DFT results

r2SCAN+U gives MnO3Sr (No. 20) a largest local spin moment inside an integration sphere of 2.51 μB, a mean spin-splitting energy over the uppermost 1 eV of the occupied bands of 0.018 eV, a splitting between spin-up and spin-down bands averaged over the bottom 1 eV of empty states of 0.015 eV and an energy difference E_non-AM − EAM between the most stable non-altermagnetic and altermagnetic orders of 13 meV per magnetic atom. When MnO3Sr (C2221) is measured, the ordered moment is 2.27 μB (4-layer polytype, for Mn, neutron powder diffraction).

r2SCAN meta-GGA gives Al2MnMo (No. 99) a largest local spin moment inside an integration sphere of 0.42 μB.

r2SCAN+U gives Bi2LiMnO6 (No. 146) a largest local spin moment inside an integration sphere of 2.53 μB.

r2SCAN+U gives Ba3FeNaO6 (No. 167) a largest local spin moment inside an integration sphere of 2.85 μB, a mean spin-splitting energy over the uppermost 1 eV of the occupied bands of 0.013 eV, a splitting between spin-up and spin-down bands averaged over the bottom 1 eV of empty states of 0.003 eV and an energy difference E_non-AM − EAM between the most stable non-altermagnetic and altermagnetic orders of 1.9 meV per magnetic atom.

r2SCAN+U predicts that Ni2O8Pt3 (No. 12) has a largest local spin moment inside an integration sphere of 1.65 μB.

r2SCAN+U predicts that Na2Li3FeO4 (Pnnm) has a largest local spin moment inside an integration sphere of 3.70 μB and an energy difference E_non-AM − EAM between the most stable non-altermagnetic and altermagnetic orders of -2.3 meV per magnetic atom.

r2SCAN meta-GGA gives Mo2Mn3Ni (P63/mmc) a largest local spin moment inside an integration sphere of 2.99 μB and an energy difference E_non-AM − EAM between the most stable non-altermagnetic and altermagnetic orders of -43 meV per magnetic atom.

r2SCAN meta-GGA predicts that B2Ir3Sc (No. 191) has a largest local spin moment inside an integration sphere of 0.25 μB.